formula	space group	observed	method	remark	theoretical VBM–CBM gap [eV]
Tl2LaCl5	Pnma	-	DD-r2SCANH with spin-orbit coupling	-	5.00
MgBe3S4	I-42m	-	HSE06	-	4.06
NaAgSnTe2	Pnma	-	HSE06 with spin-orbit coupling	-	0.81
Ge7Se12F4	P-4	-	HSE06+D3	-	2.55
Sr9Bi2Te6	P-4m2	-	HSE06	-	0.80
NaBa4B3N6	Im-3m	-	HSE06	-	3.23
ZnBe3Se4	C2	-	HSE06	-	3.56
Ca4Bi2O	Pnma	-	HSE06 with spin-orbit coupling	-	0.90
CuBSeS	Cc	-	r2SCANh	-	2.27
Sm2ZnNiO6	P21/c	-	HSE06	4f levels left out	2.44
HfSi2N4	P-3m1	-	HSE06	-	2.11
Fe7MoP8Se8	P1	-	HSE06	-	0.86
Ga3Se2S	Cmcm	-	HSE06	-	2.09
CuAlTeS	Cc	-	HSE06	-	2.51
Ba32Y15AgO48F16	Cm	-	r2SCAN	-	1.02
As2Se3	P21/c	As2Se3 (amorphous): optical gap = 1.8 eV (300 K, optical absorption)	HSE06	-	2.27
Ca15Sc(BO3)(SeO3)15	P1	-	r2SCANh	-	5.37
Ag6VCl8	Fm-3m	-	HSE06	-	2.22
TcO(PO4)	P4/n	-	HSE06	-	2.57
chalcopyrite CuGaS2	-	band gap = 2.49 eV (chalcopyrite, direct)	DD-r2SCANH with spin-orbit coupling	-	2.22
BaPrAlTiO6	P4mm	-	r2SCAN	4f levels left out	2.09
BaSrCa2F8	I4/mmm	-	HSE06	-	8.60
PdAl4F15	P-1	-	HSE06	-	2.77
PbZr31O64	P-42m	-	HSE06	-	4.25
LiBC	P4/mbm	-	HSE06	-	0.00
Be3N2	P63/mmc	Be3N2 (Ia-3): band gap = 3.8 eV (film, ellipsometry)	HSE06	-	4.65
Lu5MgAl5SiO18	P21	-	HSE06	-	7.57
Mg14Ge17N32	P1	-	HSE06	-	3.17
RbLi2Bi2SbTe3Se3	Cm	-	HSE06	-	1.46
RuPt	R-3m	-	OFR2	-	0.00
Ag5Au2In5(SO4)12	P-1	-	HSE06	-	2.43
Ta2O5	C2/m	Ta2O5 (phase not stated): band gap = 4.2 eV (300 K)	HSE06	-	3.89